DFT results

At the LC-ωPBE level, KHF2 (R-3m, no. 166) shows a volume of 17.7 Å³/atom. In the lab, KHF2 (I4/mcm) shows a volume of 13.68 Å³/atom (diffraction).
According to LDA, K2MgCl2I2 (I4/mmm) (at 2 GPa) has a volume of 27.3 Å³/atom.
At the PBEsol level, Al3InN4 (R3m, no. 160) shows a volume of 11.7 Å³/atom.
According to MACE-MPA-0 (machine-learned potential), Zn5CdSSe5 (P3m1, no. 156) (uniaxial strain ε = -2.4% along [11-20]) has a volume of 24.0 Å³/atom.
At the PET-OMat-S (machine-learned potential) level, Pt6Hf2C (Fm-3m, no. 225) shows a volume of 15.7 Å³/atom.
According to r2SCAN+rVV10, LaCoAl6 (P4/mmm) has a volume of 18.4 Å³/atom.
At the MACE-MPA-0 (machine-learned potential) level, NiMo5 (C2/m, no. 12) shows a volume of 15.1 Å³/atom.
At the PBEsol level, Pu2Rh2In (P4/mbm) shows a volume of 20.2 Å³/atom.
According to LDA, AlAgPtMo (F-43m, no. 216) has a volume of 15.0 Å³/atom.
At the HSE06+D3(BJ) level, C4H2N10O7 (Pc, no. 7) (under 1.5 GPa pressure) (remark: doubtful: the cell isn't fully relaxed) shows a volume of 10.2 Å³/atom. When C4H2N10O7 (Pc) at ambient pressure is measured, the volume is 10.80 Å³/atom (173 K, diffraction).
According to SevenNet-0 (machine-learned potential), CuNiY (Pmma, no. 51) ((100) in-plane biaxial strain of -1%) (remark: doubtful: it relaxed to a cell whose proportions differ from the given one's by over 8%) has a volume of 17.3 Å³/atom.
According to PBEsol, YCo5 (P6/mmm) has a volume of 13.2 Å³/atom. When it is measured, the volume is 14.06 Å³/atom (diffraction).